DFT results

crystal & space group & functional & result & measured \\
\hline
SrInGeH & P3m1 & HSE06 & a-axis lattice constant 4.438 Å; lattice constant c 5.155 Å; volumetric mass density 5.212 g/cm3; mean nearest-neighbor separation 2.283 Å & - \\
Sr$_{2}$Ta$_{2}$O$_{7}$ & Cmcm & r2SCAN & a-axis lattice constant 3.958 Å; lattice constant b 27.32 Å; lattice constant c 5.702 Å; volumetric mass density 6.995 g/cm3; mean nearest-neighbor separation 2.042 Å; minimum first-shell coordination distance d$_{min}$ of O 1.861 Å & a = 3.938, b = 27.199, c = 5.693 Å (on the paper's own axes) \\